NaInTe2 (I4/mcm): theory against experiment

### Lattice constant a
| source | value | notes |
|---|---|---|
| r2SCANh | 8.372 Å | calculated |
| PBEsol | 8.219 Å | calculated |
| optB86b-vdW | 8.269 Å | calculated |
| r²SCAN | 8.374 Å | calculated |
| vdW-DF-cx | 8.237 Å | calculated |
| revTPSS | 8.276 Å | calculated |
| HSE06 | 8.352 Å | calculated |
| SCAN | 8.339 Å | calculated |
| AM05 | 8.309 Å | calculated |
| PBE | 8.418 Å | calculated |
| PBE0 | 8.355 Å | calculated |
| LDA | 8.108 Å | calculated |
| rev-vdW-DF2 | 8.289 Å | calculated |
| rVV10 | 8.388 Å | calculated |
| expt. | 8.33 Å | diffraction |

### Lattice constant c
| source | value | notes |
|---|---|---|
| r2SCAN+rVV10 | 7.198 Å | calculated |
| revTPSS | 7.166 Å | calculated |
| PBE0 | 7.235 Å | calculated |
| r2SCAN+D4 | 7.218 Å | calculated |
| PBE+D3 | 7.144 Å | calculated |
| vdW-DF-cx | 7.162 Å | calculated |
| LDA | 7.034 Å | calculated |
| B3LYP | 7.412 Å | calculated |
| PBE | 7.273 Å | calculated |
| r²SCAN | 7.25 Å | calculated |
| rev-vdW-DF2 | 7.208 Å | calculated |
| RPBE | 7.396 Å | calculated |
| HSE06 | 7.217 Å | calculated |
| PBEsol | 7.124 Å | calculated |
| expt. | 7.27 Å | diffraction |

### Volume
| source | value | notes |
|---|---|---|
| r2SCAN+D4 | 31.18 Å³/atom | calculated |
| PBEsol | 30.08 Å³/atom | calculated |
| PBE | 32.21 Å³/atom | calculated |
| rev-vdW-DF2 | 30.95 Å³/atom | calculated |
| r2SCAN0 | 31.51 Å³/atom | calculated |
| PBE0 | 31.56 Å³/atom | calculated |
| revTPSS | 30.68 Å³/atom | calculated |
| B3LYP | 34.53 Å³/atom | calculated |
| revPBE+D3 | 29.09 Å³/atom | calculated |
| HSE06 | 31.6 Å³/atom | calculated |
| r²SCAN | 31.83 Å³/atom | calculated |
| BEEF-vdW | 32.79 Å³/atom | calculated |
| LDA | 28.9 Å³/atom | calculated |
| r2SCAN+rVV10 | 30.84 Å³/atom | calculated |
| expt. | 31.53 Å³/atom | diffraction |